Task: estimate the WC result for a neutral iron monovacancy (V_Fe) in rhombohedral FePdSi₄ [R3̄m] (24-atom simulation cell, with respect to the elemental phases) (remark: doubtful: it includes the strain energy of another functional's geometry).
Answer: E_form 1.74 eV

Task: estimate the LDA result for a substitutional strontium impurity at the neodymium site (Sr_Nd) in rhombohedral LaNdH₆ [R3̄m] (1/4 substitution).
Answer: density of states within about 0.4 eV of the Fermi energy 0.626 states/eV per atom, spin polarization P close to the Fermi level 94.34 %, total spin magnetic moment of the cell 8.952 μ_B and maximum local spin moment 2.861 μ_B

Q: What does r²SCAN give for the (1 0 0) facet of monoclinic ordered Mg₀.₂Zn₀.₈O [C2/m] (slab thickness = 17.4 Å)?
A: The calculated electronic band gap is 0.17 eV.
Experiment gives Mg0.2Zn0.8O (wurtzite, P63mc) a band gap of 3.58 eV (film, 300 K, UV-Vis transmittance and reflectance).

Q: What does HSE give for a nanosheet of monoclinic TeCrO₆ [Pm] (1 layer thick) (remark: doubtful)?
A: The conduction band minimum below the vacuum level is 6.50 eV.

Q: What does r²SCAN give for the (112̄0) facet of trigonal InAl₂N₂P [P3m1] (slab thickness = 5.2 Å)?
A: The surface energy is 1.11 J m⁻².

Task: estimate the GGA-PBE result for a neutral nitrogen monovacancy (V_N) (next to 1 Al, 1 Ga and 2 In) in monoclinic InGaAlN₃ [Cm] (supercell of 36 atoms).
Answer: average outward displacement of the defect's nearest neighbors -0.019 Å and largest host-atom relaxation distance 0.277 Å

Task: estimate the r²SCAN result for a substitutional carbon impurity at the nitrogen site (C_N) in wurtzite indium(III) nitride (1/18 substitution).
Answer: ΔE_sub 3.26 eV

Task: estimate the PBE+D3(BJ) result for a neutral oxygen monovacancy (V_O) (site 2 of 2) in wurtzite-derived beta-copper gallium oxide (supercell of 32 atoms).
Answer: calculated largest energy gap near the Fermi level 0.404 eV and calculated occupied-unoccupied gap 0.404 eV
When undoped CuGaO2 (Pna21) is measured, the band gap is 1.47 eV (powder, diffuse reflectance absorption edge).

Task: estimate the PBE+D3(BJ) result for rhombohedral ordered Ga₀.₅Al₀.₅P [R3m].
Answer: bulk elastic modulus 86 GPa

Task: estimate the GGA-PBEsol result for the (1 0 0) facet of monoclinic ordered Zr₀.₅Ti₀.₅O₂ [C2] (slab thickness = 4.9 Å).
Answer: IP 7.95 eV

Task: estimate the GGA-PBEsol result for 3C-SiC [F-43m].
Answer: unit cell dimension a 4.367 Å
Experiment gives it a = 4.36 Å (3C, 300 K).

Q: What does r²SCAN give for the (101̄0) facet of wurtzite aluminium phosphide [P6₃mc] (slab thickness = 6.7 Å)?
A: The IP is 6.01 eV.

Task: estimate the GGA-PBE result for rhombohedral InGaSc₂O₆ [R3].
Answer: calculated electronic band gap 3.33 eV

Task: estimate the PET-OMat-S (machine-learned potential) result for the (0 1 0) facet of orthorhombic Ti₂CrN₃ [Immm] (slab thickness = 8.4 Å).
Answer: surface energy 0.85 J m⁻²

Task: estimate the PBE+U result for natisite-type Li₂TiGeO₅.
Answer: calculated electronic band gap 3.77 eV

Q: What does PET-MAD-S 1.6 (machine-learned potential) give for trigonal In₃Ga₂AlAs₃N₃ [P3m1]?
A: The C44 is 34.11 GPa, the highest Gamma-point phonon wavenumber of the calculated cell is 704.5 cm⁻¹ and the mixing energy relative to In₃Ga₂AlAs₆ and In₃Ga₂AlN₆ in the P3m1 structure is 253.9 meV per atom.

Task: estimate the HSE result for a nanosheet of GeSSe (remark: doubtful).
Answer: IP 6.55 eV

Q: What does PET-MAD-S 1.6+D3(BJ) (machine-learned potential) give for trigonal ZnCd₃Cl₆Br₂ [P3m1]?
A: The bulk elastic modulus is 24 GPa.

Q: What does GGA-PBEsol give for the (0 1 0) facet of orthorhombic PdAuSn₈ [C222] (slab thickness = 5.8 Å)?
A: The WF is 4.17 eV.

Task: estimate the GGA-PBEsol result for the (0 0 1) facet of B1 scandium mononitride (slab thickness = 8.9 Å).
Answer: surface energy 1.35 J m⁻²

Task: estimate the GGA-PBEsol result for L12 FeNi₃.
Answer: ρ 9.069 g/cm³, average nearest-neighbor distance 2.467 Å, unit cell dimension a 3.489 Å, average distance from Fe to its 12 nearest neighbors 2.467 Å and average distance from Ni to its 12 nearest neighbors 2.467 Å
Experimentally, it has a = 3.545 Å (diffraction).

Task: estimate the LDA result for a substitutional bismuth impurity at the tin site (Bi_Sn) (next to 3 Se and 3 Te) in trigonal Sn₂S₂SeTe [P3m1] (-0.75% biaxial strain in the (0001) plane (indexed on the ordered cell), 25% Bi doping).
Answer: density of states within about 0.4 eV of the Fermi energy 0.321 states/eV per atom

Task: estimate the r²SCAN result for the (11-20) surface of HfC [P63mc] (9.4 Å film) (remark: doubtful: it includes the strain energy of another functional's geometry).
Answer: surface energy 2.08 J m⁻²
As measured, HfC (phase not stated) has a mean surface energy of 1.825 J/m² (1773 K, multiphase equilibrium).

Q: What does GGA-PBE give for a substitutional selenium impurity at the carbon site (Se_C) in tetragonal Ti₂HfCN₂ [I4/mmm] (1/5 substitution)?
A: The density of states within about 0.4 eV of the Fermi energy is 0.373 states/eV per atom.

Task: estimate the HSE03 result for a sheet of CrSBr.
Answer: net magnetization 1.00 Bohr magnetons per atom

Task: estimate the HSEsol result for the (112̄0) facet of trigonal Cd₃Se₂Te [P3m1] (slab thickness = 8.8 Å).
Answer: calculated smallest valence-to-conduction band gap at the same k-point 2.116 eV

Q: What does PET-OMat-S (machine-learned potential) give for the (0 0 1) facet of orthorhombic TiCoSi [Pnma] (slab thickness = 13.8 Å)?
A: The surface energy is 2.52 J m⁻².

Q: What does LDA give for monoclinic Ag₅Al [P2/m]?
A: The density of states within about 0.4 eV of the Fermi energy is 0.295 states/eV per atom.

Q: What does HSE06@PBE give for a neutral Se-on-S antisite in Zn2SSe [R3m] (28-atom cell)?
A: The calculated largest energy gap near the Fermi level is 2.382 eV and the calculated occupied-unoccupied gap is 2.382 eV.

Q: What does PBEsol+D3 give for a nanosheet of triclinic Cd₃Br₄Cl₂ [P1̄] (1 layer thick)?
A: The IP is 7.36 eV.

Q: What does GGA-PBEsol give for monoclinic Pt₂Co₃Ni₃ [C2/m]?
A: The E_f is -0.02 eV atom⁻¹.

Task: estimate the GGA-PBE result for a substitutional lead impurity at the silver site (Pb_Ag) in delafossite silver indium oxide [R3̄m] (1/7 substitution) (remark: doubtful: it includes the strain energy of another functional's geometry).
Answer: ΔE_sub 0.05 eV